Calculated properties

As1 Li1 Mn1 in P4/nmm, at the lattice parameters of CrMnAs by revTPSS => calculated bandgap 0.00 eV
A15 Mo3Al in Pm-3n, -2% uniaxial deformation along [111] by GGA-PBEsol => calculated bandgap 0.00 eV [observed: unstrained Mo3Al (Pm-3n): band gap = 0 eV (a metal, no gap)]
Co4 Ge1 Si3 Ta2 in Amm2, at the lattice parameters of Co4V2Si3Ge by HSE => calculated bandgap 0.00 eV
MgCd6ZnS8 in P-42m, at 4 GPa by LC-ωPBE => calculated bandgap 7.68 eV
1T-palladium ditelluride, +3% biaxial (10-10) strain at constant perpendicular cell length by HSE => calculated bandgap 0.00 eV [observed: unstrained PdTe2 (P-3m1): band gap = 0 eV (a metal, no gap)]
UAgCu4 in F-43m by HISS (remark: not the ground state) => calculated bandgap 0.00 eV [observed: band gap = 0 eV (a metal, no gap)]
As6 B4 Ga1 In1 in Cm, -3% strain along [001], no Poisson relaxation by HSE => calculated bandgap 0.72 eV
Bi2 Lu1 Y1 in P4/mmm by LDA (VWN) => calculated bandgap 0.00 eV